Q: What does PBE+D3(BJ) give for InAlO$_3$ [#155] (-0.75% biaxial strain in the (11-20) plane) (remark: doubtful)?
A: The hole conductivity effective mass (directional harmonic mean) is 1.918 m_e.

Task: estimate the DFT (r2SCAN) result for ordered InSbSe$_{0.5}$Te$_{2.5}$ [#8] (remark: doubtful: it includes the strain energy of another functional's geometry).
Answer: heat of formation -0.20 eV per atom

Task: estimate the DFT-PBE result for NbTaC2 [P4/mmm].
Answer: V/N 11.2 Å^3/atom

Task: estimate the vdW-DF2 result for CrFeCl$_4$ [#8] (on the lattice of CrFeBr4).
Answer: calculated band-gap energy 0.00 eV

Q: What does DFT-PBEsol give for ZrTiCu2 [Amm2] (+1.6% biaxial strain in the (100) plane, other dimensions held)?
A: The calculated band-gap energy is 0.00 eV.

Q: What does DFT-PBE give for SnGeSi2O8 [P2/m] (+1% uniaxial strain along [010])?
A: The unit-cell edge length a is 4.421 Å, the b is 2.918 Å, the lattice parameter c is 8.894 Å, the mass per unit volume is 5.435 g/cm³, the mean nearest-neighbor separation is 1.840 Å and the shortest center-to-vertex distance in the Sn coordination polyhedron is 2.020 Å.

Task: estimate the DFT (LDA) result for SbVSe$_4$ [#187].
Answer: mean density of states in a window of roughly ±0.2 eV centred on E$_F$ 0.584 states/eV per atom, spin polarization P close to the Fermi level -22.12 % and maximum local spin moment 0.672 Bohr magnetons

Task: estimate the HSE06@PBE result for GaAl$_2$AsSb$_2$ [#6] (+1.5% shear strain between [010] and [100]).
Answer: calculated band-gap energy 1.02 eV

Q: What does PW91 give for wurtzite CuCl (-1% biaxial strain in the (0001) plane)?
A: The strain energy is 0.648 meV atom⁻¹ and the half-trace of the in-plane stress tensor (compression negative) is -0.547 GPa.

Task: estimate the WC result for CoCu [#187] (+2% uniaxial strain along [11-20]).
Answer: calculated band-gap energy 0.00 eV

Q: What does r2SCAN+D3(BJ) give for Hg$_3$S$_2$Se [#44] (remark: doubtful)?
A: The Voigt–Reuss–Hill shear modulus is 13.07 GPa, the E$_{VRH}$ is 36.49 GPa, the ν (Hill average) is 0.396, the longitudinal sound velocity v$_l$ (polycrystalline) is 3.131 km s⁻¹, the isotropic aggregate V$_S$ is 1.302 km s⁻¹ and the Debye temperature from elastic wave velocities is 146.7 K.

Q: What does r2SCAN+D3(BJ) give for PbZnSSe [#123] (at 4 GPa)?
A: The mean density of states in a window of roughly ±0.2 eV centred on E$_F$ is 0.184 states/eV per atom and the avg. Fermi velocity v$_F$ is 7.808 10⁵ m/s.

Q: What does LAK give for Ge$_4$ScBi$_3$Te$_{10}$ [#6]?
A: The CBM effective mass is 0.16 m_e.

Q: What does SevenNet-0 (machine-learned potential) give for HfN [#194]?
A: The heat of formation is -1.77 eV per atom.
When HfN (Fm-3m) is measured, the formation enthalpy is -368.84 kJ/mol (298 K).

Task: estimate the DFT-PBE result for TaW$_4$GeSi$_9$ [#107] (+0.5% biaxial strain in the (001) plane).
Answer: mean density of states in a window of roughly ±0.4 eV centred on E$_F$ 0.199 states/eV per atom, strain energy 0.994 meV atom⁻¹ and half-trace of the in-plane stress tensor (compression negative) 2.258 GPa

Q: What does MACE-MPA-0 (machine-learned potential) give for Co2Si [P63/mmc] (at 6 GPa)?
A: The V/N is 10.6 Å^3/atom.
When Co2Si (Pnma) at ambient pressure is measured, the volume is 10.89 Å³/atom (diffraction).